Q: What does HSE06 hybrid DFT give for wolframite-type NiMoO4 (remark: not the ground state)?
A: The calculated bandgap energy is 3.11 eV.
Experiment gives it a band gap of 1.7 eV (polycrystal, 295 K, optical reflectance edge).

Task: estimate the HSE06 hybrid DFT result for CoGeN2 (P6_3/mmc).
Answer: incompressibility 214 GPa

Q: What does r2SCAN+D3(BJ) give for KRbTl2O2 (Cm)?
A: The static k value is 9.4.

Q: What does PET-OMAD-S (machine-learned potential) give for GaAlNAs (Pmn2_1)?
A: The θD from the mean sound velocity is 448.7 K.

Task: estimate the DFT (PBEsol) result for CaCoCu2 (R3m).
Answer: mean density of states in a window of roughly ±0.2 eV centred on EF 0.893 states/eV per atom, mean Fermi velocity ⟨vF⟩ 2.486 10⁵ m/s, spin polarisation of the electronic states near the Fermi level -55.22 %, modulus of rigidity (Hill average) 35.38 GPa, Young's modulus E in the Hill approximation 91.18 GPa and C11 192.3 GPa

Task: estimate the HSE06 hybrid DFT result for Ti5NbCN5 (P3m1).
Answer: mean atomic volume 9.6 Å^3/atom

Task: estimate the DFT (PBEsol) result for SnSiGe2 (Pm) (+2% uniaxial strain along [010], other dimensions held).
Answer: mean density of states in a window of roughly ±0.2 eV centred on EF 0.051 states/eV per atom, strain energy per atom 3.452 meV/atom and uniaxial tensile stress (negative in compression) 2.207 GPa

Task: estimate the r2SCAN meta-GGA result for Ge2Si3 (Imma).
Answer: heat of formation 0.01 eV/atom

Task: estimate the CHGNet 0.3.0 (machine-learned potential) result for cubic BP (+1% uniaxial strain parallel to [110]).
Answer: mean atomic volume 11.7 Å^3/atom
When unstrained BP (F-43m) is measured, the volume is 11.77 Å³/atom (diffraction).

Task: estimate the r2SCAN+D3(BJ) result for SrGe2 (I4_1/amd) (remark: doubtful: it includes the strain energy of another functional's geometry).
Answer: heat of formation -0.56 eV/atom

Q: What does HSE06 hybrid DFT give for NiHf (P2_1/m)?
A: The calculated bandgap energy is 0.00 eV.

Task: estimate the DFT (PBEsol) result for Pb2ZnSn3Se6 (C2/m) (in the unit cell of Pb2CdSn3Se6).
Answer: lowest Γ-point phonon frequency excluding acoustic modes (imaginary reported as negative) -79.79 1/cm

Task: estimate the r2SCAN meta-GGA result for ZrNbW4 (F-43m).
Answer: mean density of states in a window of roughly ±0.2 eV centred on EF 0.447 states/eV per atom, direction-averaged Drude plasma frequency 4.931 eV and (ρλ)_avg over directions 13.14 10⁻¹⁶ Ω m²

Q: What does r2SCAN meta-GGA give for TaHfMo2P4 (Pmm2)?
A: The electrical resistivity at 300 K is 38.1 μΩ cm.

Q: What does DFT (PBEsol) give for In3SbSe2 (Immm) (at 0.5 GPa) (remark: without LO-TO splitting)?
A: The ω_max(Γ) is 166 1/cm.

Task: estimate the DFT (PBEsol) result for Ga2Al3P3As2 (Imm2) (remark: doubtful).
Answer: me* 0.36 m₀

Task: estimate the AM05 result for WNb (P2_1/m).
Answer: mean density of states in a window of roughly ±0.2 eV centred on EF 0.646 states/eV per atom and mean Fermi velocity ⟨vF⟩ 6.308 10⁵ m/s

Task: estimate the r2SCAN+SOC result for HfZr2 (I4/mmm).
Answer: mean atomic volume 23.0 Å^3/atom

Q: What does r2SCAN+rVV10 give for CaGaAlS4 (Cmcm)?
A: The mean atomic volume is 22.5 Å^3/atom.

Q: What does r2SCAN meta-GGA give for HfScB4 (P6/mmm) (1 + 1 superlattice)?
A: The mean atomic volume is 10.0 Å^3/atom.

Q: What does r2SCAN meta-GGA give for Al2B3N5 (I-4m2) (at 4 GPa)?
A: The calculated bandgap energy is 3.08 eV.

Task: estimate the HSE06 hybrid DFT result for CdZnGaAl2 (I4mm) (remark: doubtful: it includes the strain energy of another functional's geometry).
Answer: heat of formation 0.08 eV/atom

Task: estimate the rVV10 result for LiAsCO (Cmcm).
Answer: calculated bandgap energy 1.69 eV

Q: What does HSE06 hybrid DFT give for Ag2Cu2InSn (I4mm) (in the unit cell of Pd2Cu2InSn)?
A: The lowest Γ-point phonon frequency excluding acoustic modes (imaginary reported as negative) is 72.20 1/cm.